When CdMgSn2O6 (R3) (+2.4% biaxial strain in the (11-20) plane, other dimensions held) is calculated with GGA-PBE, the avg. NN distance rNN is 2.112 Å, the shortest O nearest-neighbour distance is 2.081 Å and the maximum distance from O to its first-shell neighbors is 2.340 Å.
When TiTaSi₂ (P6̄m2, No. 187) (uniaxial strain ∥ [001]: +2.4%, transverse dimensions constant) is calculated with MACE-MPA-0 (machine-learned potential), the lowest optical-branch frequency at the BZ center (negative for an imaginary mode) is 106.7 cm-1.
We ran GGA-PBE on Pb2SnHfO6 (R3m) and found that its atomic volume is 14.5 Å3/atom.
We ran EAM (force field) on C15 ZrMo2 (Fd-3m) (+1.6% biaxial strain in the (001) plane) and found that its atomic volume is 18.4 Å3/atom. In the lab, unstrained ZrMo2 (Fd-3m) shows a volume of 17.92 Å³/atom (diffraction).
When InB5AsSb5 (Cm) is calculated with PET-OMAD-S (machine-learned potential), the bulk modulus B0 is 88 GPa.
When Ge7C (Amm2) is calculated with GFN1-xTB (tight binding) (remark: without LO-TO splitting), the highest Γ-point phonon frequency is 379 cm-1.
We ran PBE+U on La₂Ag₂Ge₃O₁₀ (I4/mmm, No. 139) and found that its conduction-band effective mass is 0.22 m_0.
We ran HSE06 on CoNi2WO6 (R3) and found that its magnetization M is 0.30 μB/atom.
We ran PBE0 on zinc-blende BP (F-43m) and found that its calculated Eg is 2.78 eV. In experiments on it, the band gap is 2.0 eV (zinc blende).
We ran GGA-PBEsol on B₄Al₂Sb₂PN₃ (Pm, No. 6) and found that its average distance from the B site to its first coordination shell is 1.773 Å.
When tetragonal PbTiO₃ (+0.5% (001) biaxial strain) is calculated with GW (G0W0@LDA), the calculated Eg is 3.48 eV.
When AgP2 (P21/c) (+1.5% shear strain between [001] and [010]) is calculated with SevenNet-0 (machine-learned potential), the lowest optical-branch frequency at the BZ center (negative for an imaginary mode) is 42.60 cm-1.
We ran SevenNet-0 (machine-learned potential) on Ag₃Bi₂SbS₆ (P3̄m1, No. 164) and found that its lowest optical-branch frequency at the BZ center (negative for an imaginary mode) is -93.12 cm-1.
When Li₄AsH (I4₁/a, No. 88) is calculated with PET-MAD-S 1.6 (machine-learned potential), the atomic volume is 15.3 Å3/atom.
When AgIn (P6̄m2, No. 187) (+1.5% (0001) biaxial strain) is calculated with r²SCAN+rVV10, the atomic volume is 20.6 Å3/atom.
When CaZnGeAs2 (P-6m2) is calculated with r²SCAN+rVV10, the cell length a is 4.031 Å, the c-axis lattice parameter is 17.68 Å, the crystallographic density Dx is 4.377 g/cc and the avg. NN distance rNN is 2.603 Å.
When Pb₈C₅Ge₃ (Pm, No. 6) (at 10 GPa) is calculated with r²SCAN, the atomic volume is 19.1 Å3/atom.
When Ge₁₁Si (Cm, No. 8) (+0.5% (010) biaxial strain) is calculated with GFN1-xTB (tight binding), the total energy per atom referenced to zero strain is 0.496 meV atom⁻¹ and the avg. in-plane stress (+ = tension) is 0.642 GPa.
When Mg2PBr (R3m) (-1% biaxial strain in the (11-20) plane) is calculated with GW (G0W0@PBE), the calculated lowest direct bandgap is 1.303 eV.
We ran GGA-PBEsol on Fe₃Co₂Ni (P3̄m1, No. 164) and found that its E_f is 0.02 eV per atom.
When Mg₂PtZn (P4/mmm, No. 123) is calculated with GGA-PBEsol (remark: doubtful), the ⟨vF⟩ is 9.282 10⁵ m/s.
When Ni3Al4 (R-3m) (+6.75% shear strain between [0001] and [1-100]) is calculated with GGA-PBEsol, the density of states within about 0.2 eV of the Fermi energy is 0.561 states/eV per atom, the total energy per atom referenced to zero strain is 11.93 meV atom⁻¹ and the shear stress σs is 4.487 GPa.
When YInN2 (P3m1) is calculated with LDA (remark: without LO-TO splitting), the highest Γ-point phonon frequency is 535 cm-1.
We ran GGA-PBEsol on HfSnO4 (Cmmm) and found that its conduction-band effective mass is 0.33 m_0.
We ran GGA-PBEsol on Na₂In₂GeS₆ (Cc, No. 9) (under uniaxial strain of +0.8% in the [001] direction) and found that its cell length a is 12.03 Å, its b-axis length is 7.894 Å, its c-axis lattice parameter is 12.37 Å, its crystallographic density Dx is 3.231 g/cc, its avg. NN distance rNN is 2.407 Å and its shortest Ge nearest-neighbour distance is 2.217 Å. Measurements on Na2In2GeS6 (Cc) find a = 12.165, b = 7.821, c = 12.236 Å (single crystal, 293 K, single-crystal X-ray diffraction, on the paper's own axes). Measurements on unstrained Na2In2GeS6 (monoclinic, Cc) find a density of 3.256 g/cm³ (from X-ray cell).
We ran GGA-PBEsol on Al4AsP3 (P-43m) (+1.5% biaxial strain in the (111) plane) and found that its total energy per atom referenced to zero strain is 5.086 meV atom⁻¹ and its avg. in-plane stress (+ = tension) is 2.567 GPa.
We ran LDA on GaAlAsP (Cm) (+3% uniaxial strain along [100], other dimensions held) and found that its harmonic mean of the directional hole effective masses is 0.200 m_0.
When a 2D form of CPH₆F is calculated with rev-vdW-DF2 (remark: doubtful), the calculated Eg is 5.23 eV.
When a 2D form of NbTe₂ is calculated with revPBE, the work function Φ is 4.55 eV.
We ran HSE06@PBE on SnPO₃ (P2₁/c, No. 14) and found that its calculated lowest direct bandgap is 4.964 eV.
We ran PBE+U on Ca₆Y₂Cr₄O₁₅ (C2, No. 5) and found that its E_f is -2.94 eV per atom.
We ran PBE0@PBE on Cs₂TeI₆ (Fm3̄m, No. 225) (sheared by +3.6% between the [110] and [001] axes) and found that its calculated Eg is 2.41 eV. As measured, unstrained Cs2TeI6 (Fm-3m) has an optical gap of 1.59 eV (approximate, UV-visible diffuse reflectance).